DFT results

Ti<sub>2</sub>Pt<sub>2</sub>Au<sub>2</sub>InAl (P-4m2, tetragonal)
functional: MACE-MPA-0 (machine-learned potential)
V/N: 17 Å³/atom

Ge3Sn2SeTe4 (I4mm)
functional: DFT (r2SCAN)
V/N: 29 Å³/atom

MgZrZn (P4/nmm), +1.2% biaxial strain in the (001) plane
functional: DFT (r2SCAN)
V/N: 20 Å³/atom

HfMoSi<sub>2</sub>C<sub>4</sub> (P3m1, trigonal)
functional: hybrid DFT (HSE06)
V/N: 12 Å³/atom

Zr4AsC2S (P-6m2)
functional: DFT (PBEsol)
V/N: 16 Å³/atom

NiAl<sub>7</sub> (Fm-3m, cubic)
functional: DFT (PBEsol)
V/N: 15 Å³/atom

W<sub>3</sub>Mo<sub>6</sub>MnCr<sub>2</sub> (Imm2, orthorhombic)
functional: DFT (r2SCAN)
V/N: 15 Å³/atom

GaBP<sub>2</sub> (P-4m2, tetragonal)
functional: DFT (r2SCAN)
V/N: 16 Å³/atom

Ca<sub>2</sub>P (R-3m, rhombohedral)
functional: rVV10
V/N: 34 Å³/atom

half-Heusler TiPtSn (F-43m, cubic)
functional: DFT-LDA
V/N: 19 Å³/atom
lab value: volume = 19.48 Å³/atom (diffraction)

ordered MgS<sub>0.2</sub>Te<sub>0.8</sub> (I-4, tetragonal)
functional: DFT (PBEsol)
V/N: 31 Å³/atom

ordered Sc<sub>0.6</sub>Ga<sub>0.4</sub>N (C2/m, monoclinic)
functional: PET-MAD-S 1.6 (machine-learned potential)
V/N: 11 Å³/atom

KY<sub>2</sub>BiO<sub>6</sub> (R3, rhombohedral), under an applied pressure of 8 GPa
functional: SevenNet-0 (machine-learned potential)
V/N: 15 Å³/atom

InGa<sub>3</sub>P<sub>3</sub>As (Amm2, orthorhombic), ε_[001] = -1%, uniaxial
functional: GFN1-xTB (tight binding)
V/N: 23 Å³/atom

ordered Ba<sub>0.8</sub>Ca<sub>0.2</sub>Te (I4/mmm, tetragonal), +1.6% (110) biaxial strain
functional: PBE0
V/N: 43 Å³/atom

RuCu3 (P-6m2)
functional: DFT (r2SCAN)
V/N: 12 Å³/atom

C49 hafnium disilicide (Cmcm, orthorhombic)
functional: AM05
V/N: 16 Å³/atom
lab value: volume = 16.23 Å³/atom (diffraction)

TiIrRhPt (Pmmm), -3% uniaxial strain along [100]
functional: hybrid DFT (HSE06)
V/N: 14 Å³/atom

CdZnSi<sub>2</sub>As<sub>4</sub> (I-4, tetragonal), -1% (100) biaxial strain
functional: DFT (r2SCAN)
V/N: 22 Å³/atom

NaSr2AcTe3Se (Pm)
functional: DFT (PBEsol)
V/N: 34 Å³/atom

LuOs<sub>2</sub>Si<sub>2</sub> (I4/mmm, tetragonal)
functional: PET-OMAD-S (machine-learned potential)
V/N: 16 Å³/atom

NaIrSe<sub>2</sub> (R-3m, rhombohedral)
functional: GAM
V/N: 22 Å³/atom

La<sub>2</sub>GaGe (Fm-3m, cubic)
functional: DFT-LDA
V/N: 25 Å³/atom

HfZrPtS<sub>6</sub> (P3m1, trigonal)
functional: r2SCAN+D3(BJ)
V/N: 21 Å³/atom

Sn<sub>2</sub>TaSe<sub>4</sub>Te<sub>2</sub> (C2/m, monoclinic)
functional: r2SCAN+D3(BJ)
V/N: 28 Å³/atom

ordered Sn<sub>0.375</sub>Si<sub>0.375</sub>Ge<sub>0.25</sub> (Cm, monoclinic)
functional: SOGGA11
V/N: 26 Å³/atom

GaAlTeSSe (P1, triclinic)
functional: hybrid DFT (HSE06)
V/N: 27 Å³/atom

ordered W<sub>0.625</sub>Mo<sub>0.375</sub> (Pm, monoclinic)
functional: MACE-MPA-0 (machine-learned potential)
V/N: 16 Å³/atom

BeZn<sub>3</sub>Te<sub>4</sub> (P-43m, cubic), +3% (001) biaxial strain
functional: DFT (PBEsol)
V/N: 27 Å³/atom

MgTiN<sub>2</sub> (R-3m, rhombohedral)
functional: hybrid DFT (HSE06)
V/N: 10 Å³/atom

Cd2Si (Fm-3m)
functional: DFT (r2SCAN)
V/N: 22 Å³/atom

CuPb<sub>2</sub>As<sub>3</sub> (Cc, monoclinic), -1.5% (010) biaxial strain
functional: hybrid DFT (HSE06)
V/N: 27 Å³/atom